MoCoNi2 in F-43m, No. 216
functional: SevenNet-l3i5 (machine-learned potential)
elastic stiffness coefficient c11: 168.8 GPa
elastic stiffness coefficient c12: 238.1 GPa
elastic stiffness coefficient c44: 88.91 GPa

ordered WS1.5Se0.5 in P3m1, No. 156
functional: PET-OMat-S (machine-learned potential)
remark: doubtful: it includes the strain energy of another functional's geometry
formation energy: -0.72 eV per atom

CdI2 in R-3m, No. 166
functional: PBE+D3(BJ)
density: 5.698 g/cc
average nearest-neighbor distance: 3.001 Å
cell parameter a: 4.245 Å
lattice parameter c: 20.52 Å
mean distance between the iodine site and the 3 closest atoms: 3.001 Å
measured: CdI2 (α): density = 5.67 g/cm³

ZrPt3Si4 in Pm, No. 6, (001) biaxial strain, ε = -1.5%
functional: DFT-PBEsol
maximum distance from Pt to its first-shell neighbors: 3.094 Å
relative change in the (001) interplanar spacing: 1.964 %

AlNbO4 in P-4m2, No. 115, using the ScNbO4 cell parameters
functional: DFT-r2SCAN
average nearest-neighbor distance: 1.934 Å
mean distance between the aluminum site and the 4 closest atoms: 1.940 Å

GeScSbTe4, nanosheet
functional: DFT-HSE06
remark: doubtful: the step to a band edge, which was taken from another method's bands, may not hold here
CBM depth below vacuum: 3.19 eV

TaVRe2 in P2/m, No. 10
functional: rev-vdW-DF2
remark: doubtful: it includes the strain energy of another functional's geometry
formation energy: -0.20 eV per atom

ordered Sn0.75Ge0.25O2 in Pmmm, No. 47
functional: DFT-PBEsol
cell parameter a: 3.142 Å
lattice parameter b: 6.608 Å
lattice parameter c: 6.673 Å
density: 6.673 g/cc
average nearest-neighbor distance: 1.997 Å
minimum first-shell distance around Ge: 1.937 Å

Cr2S3O10 in P2_1/m, No. 11
functional: PBE+U
cell parameter a: 4.924 Å
lattice parameter b: 8.552 Å
lattice parameter c: 10.50 Å
β angle of the conventional unit cell: 97.20 °

In2Ga2NAs3 in R3m, No. 160
functional: PET-OMat-S (machine-learned potential)
elastic stiffness coefficient c44: 18.92 GPa
Poisson's ratio (Hill): 0.308
Vickers hardness HV from an empirical formula: 4.101 GPa
aggregate compressional wave velocity VP: 4.228 km/s
speed of sound (shear waves, polycrystal): 2.229 km/s
Debye temperature derived from elastic moduli: 260.6 K

Al3Ti2 in R-3m
functional: DFT-r2SCAN
mean atomic volume: 16.7 Å³/atom

Bi2Br2ClI3, sheet
functional: MS2
calculated bandgap energy: 2.95 eV

B1 AlN
functional: CHGNet 0.3.0 (machine-learned potential)
mean atomic volume: 8.4 Å³/atom
measured: AlN (P63mc): volume = 10.43 Å³/atom (diffraction)

Mo3ReS8 in P-6m2, No. 187, pressure: 0.5 GPa
functional: SCAN
DOS within ~0.4 eV of EF: 0.236 states/eV per atom

TiZrCrN3 in I4mm, No. 107
functional: DFT-PBE
remark: doubtful: differences from other cells or methods may come from unequal k-meshes, smearings or other settings
largest single-site spin moment (m_max): 2.096 Bohr magnetons

Ba2HfO4 in I4/mmm
functional: DFT-PBEsol
remark: doubtful
density: 7.494 g/cc
cell parameter a: 4.139 Å
mean distance between the hafnium site and the 6 closest atoms: 2.077 Å